Comparing methods with experiment: lattice constant c

LaOBiSe2 (P4/nmm). In the lab it is 14.107 Å (powder). Calculations give 14.6 Å with PBE+D3(BJ) and 14.6 Å with DFT-PBEsol.

YV6Sn6 (P6/mmm). Experiment gives 9.168 Å (MgFe6Ge6-type hexagonal, single crystal, 300 K, single-crystal X-ray diffraction). Calculations give 9.218 Å with DFT (r2SCAN) and 9.259 Å with DFT-PBE.

CaCu2Ge2 (I4/mmm). Measurements give 10.232 Å (ThCr2Si2 type). Calculations give 10.15 Å with DFT (r2SCAN) and 10.09 Å with DFT-PBEsol.

Ta7Fe3B8 (P6/mmm). Experiment gives 3.293 Å (hexagonal Nb7Fe3B8 type, powder X-ray diffraction). Calculations give 3.306 Å with DFT-PBE.

D022 VAl3. Experiment gives 8.324 Å (powder X-ray diffraction). Calculations give 8.31 Å with rVV10, 8.24 Å with DFT (r2SCAN), 8.398 Å with vdW-DF2, 8.244 Å with PBE0, 8.352 Å with revPBE, 8.249 Å with DFT-PBEsol, 8.312 Å with DFT-PBE and 8.246 Å with hybrid DFT (HSE06).

trigonal In2S3. Measurements give 9.04 Å (γ, high-temperature modification). Calculations give 8.955 Å with PBE+D3(BJ) and 9.365 Å with DFT (r2SCAN).

BN (P63/mmc). Measurements give 6.6 Å (hexagonal, graphite-type). Calculations give 6.691 Å with rVV10.

TiP-type HfAs (P63/mmc). Measurements give 12.68 Å (TiAs type, 298 K). Calculations give 12.66 Å with DFT-PBEsol and 12.67 Å with DFT (r2SCAN).

DyCuAl (P-62m). Experiment gives 4.035 Å (polycrystal, 300 K, X-ray powder diffraction) and 4.024 Å (ZrNiAl type). Calculations give 3.95 Å with DFT-PBEsol.

24R-ZnS (R3m). Experiment gives 65.52 Å (21R, hexagonal axes). Calculations give 75.4 Å with DFT-PBE and 74.32 Å with DFT-PBEsol.

LiPF6 (R-3). Experiment gives 12.65 Å (rhombohedral, hexagonal axes) and 12.658 Å (single crystal, single-crystal XRD). Calculations give 12.82 Å with DFT-PBE, 12.56 Å with DFT (r2SCAN) and 12.67 Å with DFT-PBEsol.

NiPtF6 (R-3). Experiment gives 13.68 Å (diffraction), 13.756 Å (single crystal, X-ray diffraction) and 13.69 Å (LiSbF6 type, powder). Calculations give 13.45 Å with DFT (LDA), 13.62 Å with hybrid DFT (HSE06), 13.57 Å with DFT-PBEsol, 13.64 Å with DFT (r2SCAN) and 13.72 Å with DFT-PBE.